{"formula": "TaMoReSe6", "sg": "Cm", "xc": "r²SCAN+D3(BJ)", "electron effective mass [electron masses]": 0.95}
{"formula": "Sc4PtPd2Zn", "sg": "R-3m", "xc": "r²SCAN+rVV10", "density of states within about 0.2 eV of the Fermi level [states/eV per atom]": 0.644}
{"formula": "Sr5Bi2OTe", "sg": "P4/mmm", "case": "at 1.5 GPa", "xc": "DD-PBE0", "calculated band gap [eV]": 1.17}
{"formula": "LuAsO3", "sg": "R3m", "xc": "r²SCAN+D3(BJ)", "formation energy [eV per atom]": -2.58}
{"formula": "tin(IV) oxide (SnO2)", "sg": "Fd-3m", "xc": "PBEsol", "shear modulus (Hill average) [GPa]": 54.43, "Young's modulus (Hill average) [GPa]": 135.6, "elastic constant C11 [GPa]": 137.6, "elastic constant C12 [GPa]": 64.28, "elastic constant C44 [GPa]": 70.95, "lab value": "SnO2 (P42/mnm): shear modulus 98 GPa (polycrystal, ultrasonic), Young's modulus 236 GPa (298 K)"}
{"formula": "fergusonite LuNbO4", "sg": "C2/c", "case": "+2% uniaxial strain along [010], other dimensions held", "xc": "r2SCAN", "electron effective mass [electron masses]": 1.84}
{"formula": "CoPtNi6", "sg": "P-6m2", "xc": "rMS-RPBEl", "density of states within about 0.2 eV of the Fermi level [states/eV per atom]": 1.334, "spin polarisation near the Fermi level [%]": -74.50, "largest spin moment on one atom [μB]": 2.009}
{"formula": "MnIr3Ga4", "sg": "Im-3m", "xc": "BEEF-vdW", "remark": "not the ground state", "volume [Å³ per atom]": 14.1}
{"formula": "LaIrH6", "sg": "R-3m", "xc": "PBEsol", "elastic Debye temperature [K]": 397.2}
{"formula": "NbGeO4", "sg": "Cmmm", "case": "under biaxial strain of +2% in the (001) plane", "xc": "r2SCAN", "calculated band gap [eV]": 0.00}
{"formula": "Mg2La2Sb2N", "sg": "I4/mmm", "xc": "MACE-MPA-0 (machine-learned potential)", "shear modulus (Hill average) [GPa]": 37.46, "Young's modulus (Hill average) [GPa]": 93.57, "elastic constant C11 [GPa]": 101.4, "elastic constant C12 [GPa]": 59.47, "elastic constant C13 [GPa]": 29.07, "elastic constant C33 [GPa]": 121.2}
{"formula": "Ca2OsBiO6", "sg": "R-3", "xc": "HSE06", "remark": "doubtful: it includes the strain energy of another functional's geometry", "formation energy [eV per atom]": -1.86}
{"formula": "ruthenium tetraoxide (RuO4)", "sg": "C2/c", "case": "at a pressure of 1.5 GPa", "xc": "rev-vdW-DF2", "median energy of the optical transitions [eV]": 4.185}
{"formula": "RuFeP4", "sg": "P2/m", "case": "under biaxial strain of +1% in the (001) plane", "xc": "rMS-RPBEl", "remark": "doubtful", "hole mass (harmonic mean over directions) [m_e]": 0.676}
{"formula": "MAX-phase Ti2GaN", "case": "+1.6% uniaxial strain parallel to [1-100]", "xc": "PBEsol", "calculated band gap [eV]": 0.00}
{"formula": "CsRbCa2Bi2", "sg": "P4mm", "xc": "r2SCAN", "calculated smallest direct gap [eV]": 1.544}
{"formula": "Al6PSb5", "sg": "Pmmm", "xc": "LAK", "density of states within about 0.4 eV of the Fermi level [states/eV per atom]": 0.443}
{"formula": "CsNa2TaSe3O", "sg": "Cm", "case": "at a pressure of 1 GPa", "xc": "r2SCAN", "hole mass (harmonic mean over directions) [m_e]": 1.171}
{"formula": "Sr2Rh2Pt", "sg": "Immm", "xc": "WC", "calculated band gap [eV]": 0.00}
{"formula": "U2Mn", "sg": "P6/mmm", "xc": "PBEsol+SOC", "magnetic moment [μB per atom]": 0.40}
{"formula": "CoPt2Ni6", "sg": "C2/m", "xc": "SevenNet-0 (machine-learned potential)", "bulk modulus [GPa]": 255}
{"formula": "TlCuSe", "sg": "P6_3/mmc", "xc": "r2SCAN", "volume [Å³ per atom]": 23.9}
{"formula": "TiNbF6", "sg": "Fm-3m", "xc": "r2SCAN", "remark": "doubtful: a missing or small moment may come from starting with too little spin, or none", "largest spin moment on one atom [μB]": 1.141}
{"formula": "Ga7NAs6", "sg": "R3m", "case": "in the unit cell of In7NAs6", "xc": "r2SCAN", "mean distance to the nearest neighbour [Å]": 2.507, "mean distance from the Ga site to its first shell of neighbours [Å]": 2.581}
{"formula": "paramontroseite vanadium(IV) oxide", "case": "-1% uniaxial strain parallel to [001]", "xc": "PET-OMat-S (machine-learned potential)", "remark": "doubtful: it relaxed to a cell whose proportions differ from the given one's by over 8%", "volume [Å³ per atom]": 11.3, "lab value": "unstrained VO2 (Pnma): volume 11.21 Å³/atom (diffraction)"}
{"formula": "Cd6S5Se", "sg": "R3m", "case": "at a pressure of 1 GPa", "xc": "PET-MAD-S 1.6 (machine-learned potential)", "volume [Å³ per atom]": 25.5}
{"formula": "Ga2B5As2Sb5", "sg": "R3m", "xc": "r2SCAN", "density of states within about 0.4 eV of the Fermi level [states/eV per atom]": 0.135}
{"formula": "MgTaCo2", "sg": "Fm-3m", "case": "in the unit cell of MgTaRu2", "xc": "HSEsol", "largest spin moment on one atom [μB]": 1.658}
{"formula": "Sr3Ag2Zn2P4", "sg": "P-3m1", "case": "under biaxial strain of -1.2% in the (10-10) plane", "xc": "r2SCAN", "lattice constant c [Å]": 15.20, "density [g/cm³]": 5.050, "mean distance to the nearest neighbour [Å]": 2.639, "shortest distance from Ag to its first shell of neighbours [Å]": 2.468, "longest distance from Ag to its first shell of neighbours [Å]": 2.476, "strain normal to the (10-10) plane [%]": 0.720}
{"formula": "Mo4AlGeC2", "sg": "P-6m2", "case": "under biaxial strain of +1.2% in the (10-10) plane", "xc": "r²SCAN+rVV10", "volume [Å³ per atom]": 13.4}
{"formula": "SrCaCu4O6", "sg": "P2_1/m", "xc": "r²SCAN+rVV10", "formation energy [eV per atom]": -1.55}
{"formula": "Sc2Si4O11", "sg": "P-1", "xc": "MGGAC", "electron effective mass [electron masses]": 1.75}